Simulation summary

Ta<sub>7</sub>Pd<sub>6</sub> (space group R-3m), same cell size and shape as Ta<sub>7</sub>Ni<sub>6</sub> | PBEsol | elastic constant C33 651.9 GPa | elastic constant C44 108.0 GPa | Poisson's ratio (Hill average) 0.337 | longitudinal speed of sound in a polycrystal 6.040 km/s | transverse speed of sound in a polycrystal 2.995 km/s | elastic Debye temperature 414.7 K
CdInN (space group P4/nmm) | revTPSS | density of states within about 0.2 eV of the Fermi level 0.152 states/eV per atom
Y<sub>3</sub>Sc<sub>3</sub>Ta<sub>2</sub>O<sub>14</sub> (space group C2) | PBEsol | hole mass (harmonic mean over directions) 1.760 m_e
HfIr<sub>6</sub>Sn (space group Cmmm), Cmmm ordered phase | PET-MAD-S 1.6 (machine-learned potential) | bulk modulus 254 GPa
Li<sub>4</sub>CoN<sub>2</sub> (space group Immm) | HSE06 | volume 12.6 Å³ per atom
CsCuBr<sub>3</sub> (space group I4/mmm), ε_[001] = +0.8%, uniaxial | HSE06 | volume 33.3 Å³ per atom; vs expt.: unstrained CsCuBr3 (C2221): volume 30.98 Å³/atom (diffraction)
GaSb<sub>2</sub>Se (space group R3m) | HSE06 | density of states within about 0.2 eV of the Fermi level 0.340 states/eV per atom | mean Fermi velocity 7.344 10⁵ m/s
BaMoSbO<sub>6</sub> (space group P312) | PET-OMat-S (machine-learned potential) | volume 16.3 Å³ per atom
MoPd7 (space group P-6m2) | EAM (force field) | elastic constant C44 29.24 GPa | Poisson's ratio (Hill average) 0.390 | longitudinal speed of sound in a polycrystal 4.435 km/s | transverse speed of sound in a polycrystal 1.883 km/s | elastic Debye temperature 255.8 K
SrYFe<sub>2</sub>O<sub>5</sub> (space group P4/mmm) | WC | density of states within about 0.2 eV of the Fermi level 0.434 states/eV per atom | spin polarisation near the Fermi level -41.36 % | largest spin moment on one atom 3.099 μB
PdPt<sub>2</sub>AgO<sub>6</sub> (space group Cmmm), +2.4% (001) biaxial strain | SOGGA | reflectance at 589 nm 43.21 % | refractive index at 589 nm 3.744 | extinction coefficient at 589 nm 1.967 | refractive index at 193 nm 1.626 | extinction coefficient at 193 nm 1.459
CsTlCd<sub>2</sub>Sb<sub>2</sub> (space group P-3m1), same cell size and shape as CsTlZn<sub>2</sub>Sb<sub>2</sub> | PBEsol (remark: doubtful: it relaxed to a cell whose proportions differ from the given one's by over 8%) | calculated smallest direct gap 0.064 eV
stannite Cu<sub>2</sub>HgSiTe<sub>4</sub> (space group I-42m), external pressure of 2 GPa | GW (G0W0@r2SCAN) | calculated smallest direct gap 0.759 eV
Sc<sub>2</sub>Co<sub>3</sub>In (space group P6<sub>3</sub>/mmc) | r2SCAN | transverse speed of sound in a polycrystal 2.213 km/s | elastic Debye temperature 295.1 K
MoAl<sub>2</sub> (space group I4/mmm) | HISS (remark: doubtful: the cell is unstable against strain in DFT) | elastic constant C11 97.52 GPa | elastic constant C12 278.8 GPa | elastic constant C13 98.71 GPa | elastic constant C33 245.1 GPa | elastic constant C44 97.82 GPa
Mg<sub>6</sub>MnAs<sub>2</sub> (space group P-62c) | HSE06 (remark: not the ground state) | density of states within about 0.4 eV of the Fermi level 0.295 states/eV per atom | spin polarisation near the Fermi level -43.14 % | largest spin moment on one atom 4.307 μB